Simulation summary

At the rev-vdW-DF2 level, Bi₃Sb₃Se₄S₂ (P3m1, no. 156) shows a N(E) within ~0.4 eV of E_F of 0.167 states/eV per atom.
At the DFT-PBEsol level, InAlPSb (P3m1, no. 156) shows a lowest zone-center optical phonon frequency (negative if imaginary) of 46.24 cm⁻¹.
According to LAK, MgSiPAs (R3m, no. 160) (+3% biaxial (0001) strain at constant perpendicular cell length) has a N(E) within ~0.2 eV of E_F of 0.150 states/eV per atom, a ⟨v_F⟩ of 2.681 10⁵ m/s and a mean in-plane stress σ_∥ (positive = tensile) of 3.781 GPa.
At the PBE+rVV10L level, TiSi (Cmmm, no. 65) (-2.4% [001] uniaxial strain) shows a N(E) within ~0.2 eV of E_F of 0.611 states/eV per atom and a uniaxial stress σ (positive in tension) of -4.359 GPa.
In experiments on unstrained Mo6Co7 (R-3m), the volume is 12.90 Å³/atom (diffraction). According to EAM (force field), Mo₆Co₇ μ phase ((0001)-plane biaxial strain: +1.6%) has an average volume per atom of 13.9 Å^3/atom.
According to MACE-MPA-0 (machine-learned potential), In₄Al₂NSb₅ (P3m1, no. 156) (remark: without LO-TO splitting) has a maximum zone-center phonon frequency (no LO-TO splitting) of 672 cm⁻¹.
According to PBE+D3(BJ), Lu2S2Se (P-3m1) (remark: doubtful) has a formation energy per atom of -1.57 eV/atom.
According to DFT-r2SCAN, AgInW₂O₈ (P2/c, no. 13) (-2.4% biaxial (001) strain at constant perpendicular cell length) has a ΔE vs. the undeformed cell of 12.98 meV atom⁻¹ and a mean in-plane stress σ_∥ (positive = tensile) of -6.869 GPa.
According to DFT-PBEsol, ordered Ge₂.₅Si₀.₅N₄ (F4̄3m, no. 216) ((001)-plane biaxial strain: -2%) (remark: doubtful) has a ΔE vs. the undeformed cell of 11.42 meV atom⁻¹.
According to DFT-r2SCAN, MoSTe (Pm) has a computed E_g of 0.46 eV.
According to r²SCAN+D3(BJ), H₄ScNF₄ (I4/mcm, no. 140) (at 4 gigapascals) (remark: doubtful) has a hole effective mass (harmonic mean over directions) of 1.463 m₀.
At the DFT (LDA) level, Sc₃NSe₃ (P6̄2m, no. 189) (-1.5% [112̄0] uniaxial strain) shows a N(E) within ~0.2 eV of E_F of 0.080 states/eV per atom.